| formula | space group | case | observed | functional | remark | result |
|---|---|---|---|---|---|---|
| wurtzite AlN | P63mc | - | shear modulus 131 GPa (ceramic, average over several tests, plate impact tests), Young's modulus 350 GPa (hexagonal, ceramic, approximate), C11 410.5 GPa (single crystal, 300 K), C12 149 GPa, C13 99 GPa (wurtzite, 298 K), C33 389 GPa (wurtzite, 298 K) | MACE-MPA-0 (machine-learned potential) | - | shear modulus (Hill average) 107.5 GPa; Young's modulus (Hill average) 267.8 GPa; elastic constant C11 360.6 GPa; elastic constant C12 132.9 GPa; elastic constant C13 90.21 GPa; elastic constant C33 262.6 GPa |
| S | P3$_2$21 | -3% [1$\bar{1}$00] uniaxial strain | unstrained S (Fddd): volume 25.76 Å³/atom (298 K, diffraction) | PET-MAD-S 1.6+D3(BJ) (machine-learned potential) | - | volume 24.8 Å³/atom |
| Bi$_2$Sb$_2$Se$_3$STe$_2$ | R3m | - | - | PET-OMAD-S+D3(BJ) (machine-learned potential) | - | bulk modulus 46 GPa |
| Hf$_2$TiS$_6$ | - | freestanding sheet, in-plane ε$_{xx}$ = ε$_{yy}$ = +1% | - | HSE06 | - | calculated smallest direct gap 1.521 eV |
| ordered Sn$_{0.25}$Si$_{0.75}$ | P3m1 | +2.4% [1$\bar{1}$00] uniaxial strain | - | LDA | - | volume 22.9 Å³/atom |
| Ba$_3$WO$_6$ | R$\bar{3}$ | +1.6% equibiaxial strain in (0001) | - | CHGNet 0.3.0 (machine-learned potential) | - | energy relative to the unstrained cell 2.456 meV/atom; mean in-plane stress, positive in tension 1.322 GPa |
| TiV$_2$NbO$_8$ | C2/m | - | - | PBE | - | lattice constant a 9.348 Å; lattice constant b 5.925 Å; lattice constant c 4.674 Å; density 4.756 g/cm³; mean distance to the nearest neighbour 1.964 Å; β of the conventional cell 90.34 ° |
| Ba3SnI8 | P3m1 | - | - | LDA | doubtful: it includes the strain energy of another functional's geometry | energy of formation -1.74 eV/atom |